At the BLYP level, Ti$_{5}$Mo (space group P4/mmm, no. 123) shows a computed bandgap of 0.00 eV.
According to DD-r2SCANH, HfW2O8 (space group P-3m1) has a computed bandgap of 6.80 eV.
At the hybrid DFT (HSE06) level, Ba$_{3}$Lu$_{4}$O$_{9}$ (space group R3, no. 146) (under +1.5% shear between [1-100] and [0001]) shows a computed bandgap of 5.00 eV. Experimentally, unstrained Ba3Lu4O9 (R3) has a band gap of 5.64 eV (powder, diffuse reflectance).
At the DFT-LDA level, Sn2Ge3Si3 (space group Cmm2) shows a computed bandgap of 0.00 eV.
At the DD-r2SCANH+SOC level, ordered Hg$_{0.2}$Zn$_{0.8}$Te$_{0.6}$S$_{0.4}$ (space group P1, no. 1) shows a computed bandgap of 1.88 eV.
According to hybrid DFT (HSE06), Ca6Ni2PdIn3 (space group Cmmm) has a computed bandgap of 0.00 eV.
According to r2SCAN+SOC, NbTiSi$_{2}$ (space group Amm2, no. 38) has a computed bandgap of 0.00 eV.
According to hybrid DFT (HSE06), CaBi$_{2}$O$_{4}$ (space group C2/m, no. 12) has a computed bandgap of 2.91 eV.
At the HSEsol level, SnSi9 (space group R3m) shows a computed bandgap of 0.28 eV.
According to hybrid DFT (HSE06), MnAl (space group Pm-3m, no. 221) ((110) biaxial strain, ε = +1.6%) has a computed bandgap of 0.00 eV.
According to hybrid DFT (HSE06), magnesium gallium lead nitride (MgGa2PbN4) (space group I-42m) (lattice parameters set to MgGa2SnN4 values) has a computed bandgap of 1.82 eV.
At the DFT-LDA level, MoNiCuAl (space group F-43m, no. 216) (cell parameters taken from TiNiCuAl) shows a computed bandgap of 0.00 eV.